LiCu3TiS4 [P-43m, #215] | vdW-DF2 | volume: 20 Å³ per atom
cubic double perovskite barium magnesium tungstate | HSE06 | calculated least direct gap: 4.46 eV
AuCl3 [P21/c] | vdW-DF2 | formation energy: -0.5 eV per atom; vs measured: formation enthalpy -117.6 kJ/mol (298.15 K)
hexagonal InGaO3 [P6_3/mmc, #194] | revPBE+D3 | volume: 12 Å³ per atom; vs measured: volume 11.42 Å³/atom (diffraction)
yttrium nickel borocarbide [I4/mmm, #139] | vdW-DF2 | magnetic moment: 0.0 μB per atom
cubic perovskite rubidium cobalt trifluoride | r2SCAN (remark: with PBEsol+U's ε∞) | highest phonon at Γ with LO-TO splitting: 466 cm⁻¹
scheelite-type lithium gadolinium tetrafluoride | BLYP | elastic constant C33: 136 GPa | elastic constant C44: 34.5 GPa | elastic constant C66: 26.3 GPa
CsCdInTe3 [C2/c, #15] | r2SCAN+D3 | formation energy: -0.8 eV per atom